Simulation summary

* LiAgTe (Pnma): hybrid DFT (HSE06) calculated energy gap 1.35 eV
* LiBiOF$_2$ (P4/nmm): DFT (r2SCAN) calculated energy gap 4.21 eV
* WTe2 (P63/mmc): HSE06+D3 calculated energy gap 0.98 eV; vs measured: WTe2 (6-layer polytype, Pmn21): band gap 0.03 eV (film, doped, 2 layers, 10 K, ARPES)
* Na$_4$RhH$_4$ (I4/m): r²SCAN+rVV10 calculated energy gap 0.00 eV
* cubic perovskite cesium calcium bromide (Pm-3m): r²SCAN+rVV10 calculated energy gap 5.18 eV
* LiNbMoO$_6$ (Pc): hybrid DFT (HSE06) calculated energy gap 3.34 eV
* TlAlTe$_2$ (I4/mcm): evGW0 calculated energy gap 1.31 eV
* Hg$_2$Te$_2$SO$_8$ (C2/c): hybrid DFT (HSE06) calculated energy gap 4.17 eV
* NaCuS (Pnma): hybrid DFT (HSE06) calculated energy gap 2.53 eV
* Zn2GeSiSb4 (I-4): hybrid DFT (HSE06) calculated energy gap 0.73 eV
* strontium zinc oxysulfide (P6$_3$mc): hybrid DFT (HSE06) calculated energy gap 3.82 eV
* BaCaTe$_2$ (R-3m): hybrid DFT (HSE06) calculated energy gap 2.15 eV
* CsAg$_3$Te$_2$ (C2/m): r²SCAN+rVV10 calculated energy gap 0.69 eV
* PtGeO$_4$ (Fdd2): GW (G0W0@r²SCAN) calculated energy gap 2.67 eV
* LiAuS$_2$ (C2/m): hybrid DFT (HSE06) calculated energy gap 0.69 eV
* MgIn$_2$Si$_2$O$_8$ (P2$_1$/c): DFT (r2SCAN) calculated energy gap 3.83 eV
* Rb2MgCdI6 (Fm-3m), start: r²SCAN: GW (G0W0@r²SCAN) calculated energy gap 2.38 eV
* α-tin monosulfide: HSE06 with spin-orbit coupling calculated energy gap 1.13 eV; vs measured: band gap 1.1 eV (orthorhombic, approximate)
* B3 aluminum phosphide: hybrid DFT (HSE06) calculated energy gap 2.28 eV; vs measured: band gap 2.45 eV (zincblende, 298 K, indirect)
* Hg$_2$Mo$_2$O$_7$ (P-1): hybrid DFT (HSE06) calculated energy gap 3.03 eV
* Cs3NbF8 (I-42m): DD-r²SCANH with spin-orbit coupling calculated energy gap 9.19 eV
* rock-salt CsF (Fm-3m): GW (G0W0@r²SCAN) calculated energy gap 9.06 eV; vs measured: band gap 9.8 eV (NaCl structure)
* MgMoN2 (P63/mmc): DFT (r2SCAN) calculated energy gap 0.84 eV
* potassium amide (P2$_1$/m): hybrid DFT (HSE06) calculated energy gap 3.62 eV
* Mg$_2$Cd (I4/mmm): DFT (r2SCAN) calculated energy gap 0.00 eV
* LiPbSeBr (P4/nmm): optB86b-vdW calculated energy gap 1.02 eV
* CaTe$_2$ (Pa-3): hybrid DFT (HSE06) calculated energy gap 2.59 eV
* SrP$_3$ (C2/m): hybrid DFT (HSE06) calculated energy gap 0.96 eV
* K4HgP2 (R-3m): G0W0 with spin-orbit coupling calculated energy gap 2.13 eV
* LiLuRh$_2$ (Fm-3m): DFT-PBEsol calculated energy gap 0.00 eV
* cesium uranyl bromide (C2/m): DFT (r2SCAN) calculated energy gap 2.12 eV
* LiSnBr3 (R3c): DD-r²SCANH with spin-orbit coupling calculated energy gap 4.44 eV